When orthorhombic VWN2 in No. 44 is calculated with DFT (PBE), the average volume per atom is 10 Å3/atom.
When orthorhombic CaGeCS in No. 25 is calculated with DFT (PBEsol), the average volume per atom is 19 Å3/atom.
We ran DFT (LDA) on beta-ZrPt and found that its average volume per atom is 18 Å3/atom. In experiments on it, the volume is 18.13 Å³/atom (diffraction).
We ran PET-MAD-S 1.6 (machine-learned potential) on cubic GaP and found that its average volume per atom is 20 Å3/atom. In the lab, it shows a volume of 20.24 Å³/atom (diffraction).
We ran DFT (PBEsol) on tetragonal W8CoNiSi2 in No. 89 and found that its average volume per atom is 14 Å3/atom.
We ran MACE-MPA-0+D3(BJ) (machine-learned potential) on zinc-blende GaSb and found that its average volume per atom is 29 Å3/atom.
We ran PBE+D3(BJ) on orthorhombic NaCuH2O2 in No. 49 (remark: doubtful: it relaxed to a cell whose proportions differ from the given one's by over 8%) and found that its average volume per atom is 9 Å3/atom.
We ran PET-OMat-S (machine-learned potential) on trigonal TiSi3C4 in No. 156 and found that its average volume per atom is 11 Å3/atom.
When hexagonal ZrN in No. 194 is calculated with DFT (PBE), the average volume per atom is 12 Å3/atom. Measurements on ZrN (Fm-3m) find a volume of 11.99 Å³/atom (diffraction).
We ran DFT (PBE) on orthorhombic ordered Cd0.75Zn0.25Te0.5Se0.5 in No. 35 (ε_biax = +1% in the (010) plane) and found that its average volume per atom is 32 Å3/atom.
When cubic TaB in No. 225 is calculated with DFT (PBE), the average volume per atom is 12 Å3/atom. As measured, TaB (Cmcm) has a volume of 11.21 Å³/atom (diffraction).
We ran DFT (PBEsol) on orthorhombic ZnB4Ge in No. 47 and found that its average volume per atom is 9 Å3/atom.
We ran rigid-ion Morse (force field) on GeSiO4 in C2 and found that its average volume per atom is 18 Å3/atom.
We ran SevenNet-l3i5 (machine-learned potential) on Hg2SeS in P-4m2 and found that its average volume per atom is 29 Å3/atom.
We ran SevenNet-0 (machine-learned potential) on monoclinic SiCO4 in No. 3 (ε_biax = +3% in the (001) plane) and found that its average volume per atom is 10 Å3/atom.
When trigonal Be2SbI in No. 156 is calculated with DFT (LDA), the average volume per atom is 24 Å3/atom.
We ran optB88-vdW on L10 PtMn (ε_biax = +0.5% in the (110) plane) (remark: not the ground state) and found that its average volume per atom is 15 Å3/atom. In the lab, unstrained PtMn (P4/mmm) shows a volume of 13.79 Å³/atom (diffraction).
When rhombohedral ordered Mg0.5Zn0.5SnO3 in No. 146 is calculated with DFT (PBEsol), the average volume per atom is 11 Å3/atom.
When monoclinic ordered Si0.5Ge0.5 in No. 8 is calculated with DFT (LDA), the average volume per atom is 21 Å3/atom.
When orthorhombic LiLaRu2O6 in No. 44 is calculated with DFT (PBEsol) (remark: doubtful), the average volume per atom is 11 Å3/atom.
When cubic Sr2TiSnO6 in No. 225 is calculated with DFT (PBE), the average volume per atom is 13 Å3/atom.
When trigonal ordered Cd0.125Zn0.875S in No. 156 is calculated with DFT (r2SCAN), the average volume per atom is 20 Å3/atom.
When NiAs-type CrSb in P63/mmc is calculated with DFT (r2SCAN), the average volume per atom is 21 Å3/atom. Experiment gives CrSb (P63/mmc) a volume of 19.88 Å³/atom (diffraction).
We ran DFT (r2SCAN) on paraelectric LiTaO3 and found that its average volume per atom is 11 Å3/atom. As measured, LiTaO3 (R3c) has a volume of 10.57 Å³/atom (293 K, diffraction).